Calculations on MgHgS2 (P-4m2) (+2% biaxial strain in the (001) plane) with DFT-PBEsol yield an a-axis length of 4.195 Å, a c of 5.470 Å, a theoretical density of 4.985 g/cm^3, an average nearest-neighbour interatomic distance of 2.481 Å, a d_min(Hg–first shell) of 2.554 Å and a maximum distance from Hg to its first-shell neighbors of 2.554 Å. Calculations on cubic Rh₃Pd (Pm3̄m) with DFT-PBEsol yield a theoretical density of 12.53 g/cm^3, an average nearest-neighbour interatomic distance of 2.689 Å, an a-axis length of 3.803 Å, a mean nearest-neighbour (NN) distance of palladium for a coordination number of 12 of 2.689 Å and a mean nearest-neighbour (NN) distance of rhodium for a coordination number of 12 of 2.689 Å. Calculations on C40 chromium disilicide with SevenNet-l3i5 (machine-learned potential) yield a cell volume per atom of 11.9 Å³/atom. As measured, CrSi2 (P6222) has a volume of 12.02 Å³/atom (diffraction). Calculations on B3 zinc oxide with DFT (LDA) yield a calculated VBM–CBM gap of 0.70 eV. Measurements on it find a band gap of 3.27 eV (zinc blende). With PET-OMAD-S (machine-learned potential), we obtain for wurtzite CdTe (P63mc) (remark: without LO-TO splitting) a highest Γ-point phonon frequency of 144 cm⁻¹. Experimentally, CdTe (F-43m) has a highest zone-centre phonon of 141 cm⁻¹ (Raman scattering). With PET-OMAD-S (machine-learned potential), we obtain for tetragonal Cu₂TlSe₂ (I4/mmm) a ΔE_f of -0.24 eV/atom. Measurements on it find a formation enthalpy of -118.6 kJ/mol, or -0.2459 eV/atom (298 K, EMF of cells with a Cu+ solid electrolyte). Calculations on cubic Li₄I₃Br (Pm3̄m) with DFT (LDA) yield an average high-frequency dielectric constant of 4.281, a directionally averaged long-wavelength refractive index of 2.069 and a signed birefringence (n_ε − n_ω) of 0.000. Calculations on tetragonal zirconium dihydride with DFT-PBE yield an electronic density of states near the Fermi level (within about 0.2 eV) of 0.210 states/eV per atom, a mean magnitude of the group velocity on the Fermi surface of 4.300 10⁵ m/s, a Drude plasma energy ħω_p averaged over directions of 3.584 eV, a bare in-plane plasma frequency ω_p,ab of 3.523 eV, an unscreened plasma frequency along c of 3.703 eV and an orientation-averaged ρλ product of 20.09 10⁻¹⁶ Ω m². With DFT-PBEsol, we obtain for antifluorite Li2S (Fm-3m) (+2.4% biaxial strain in the (111) plane, other dimensions held) a CBM effective mass of 0.40 m0. Calculations on fluorite-type LaH2 (Fm-3m) (at 5 GPa) with DFT (LDA) yield a cell volume per atom of 13.4 Å³/atom. In the lab, LaH2 (Fm-3m) at ambient pressure shows a volume of 15.00 Å³/atom (diffraction). Calculations on rhombohedral ZnMgO₂ (R3m) (+1.5% uniaxial strain along [11-20]) with DFT-PBEsol yield an isotropic shear modulus μ (Hill approximation) of 42.04 GPa, an aggregate Young's modulus Y (VRH) of 113.9 GPa, a strain energy E_s of 0.794 meV per atom, an applied uniaxial stress (σ > 0 for tension) of 1.656 GPa and a Voigt-Reuss-Hill Poisson ratio ν_VRH of 0.354. Calculations on NiAgCu2 (I4/mmm) with DFT-r2SCAN (remark: doubtful) yield an electronic density of states near the Fermi level (within about 0.2 eV) of 0.410 states/eV per atom.